* Mn11Ge8 (Pnma), (100) surface: r2SCAN (remark: on (100), next to Mn) dissociative adsorption barrier of gas-phase H2 (r2SCAN) 0.246 eV, dissociative chemisorption energy of H2 with fragments on neighbouring sites at the r²SCAN level -0.47 eV, energy of the H2 dissociation transition state with the r2SCAN functional 0.25 eV
* Ga3Co7 (C2/m), F(i): r2SCAN effective volume of one added fluorine atom 15.3 Å^3, change in the cell's net magnetic moment due to a single fluorine interstitial 0.45 Bohr magnetons
* BaN2 (C2/c): r2SCAN+rVV10 cell volume per atom 18 Å^3/atom; vs measured: volume 18.37 Å³/atom (295 K, diffraction)
* In2ZnCu2S5 (Cm): TASK calculated direct–fundamental bandgap difference (TASK) 0.00 eV
* Ti5Ge4 (Pnma), compare: mixture: PBEsol against the same mixture relaxed again ΔE vs. competing-phase mixture (PBEsol) -16 meV/atom
* orthorhombic MgSiN2: r2SCAN bulk modulus B_0 186 GPa; vs measured: bulk modulus 184 GPa (powder)
* Ga18Ca18TeSe17S27 (P3m1): HSE06 calculated bandgap 1.9 eV
* (01-15) CoFe6Ge surface (R3m): r2SCAN E_surf 2.2 J m-2
* (001) Nb4HfC4 surface (I4/m): r2SCAN work function 3.6 eV
* (103) Ni2LaSi2 surface (I4/mmm), spin-restricted: r2SCAN E_surf 1.2 J m-2
* ThSm3N4 (Cmmm): r2SCAN modulus of rigidity (G) 105 GPa, Young's modulus (Y) 261 GPa
* La2Sr2O5 (Cmce), Vac(O)^{×}: HSE06 net moment change per monovacancy (ΔM_vac) 0.00 Bohr magnetons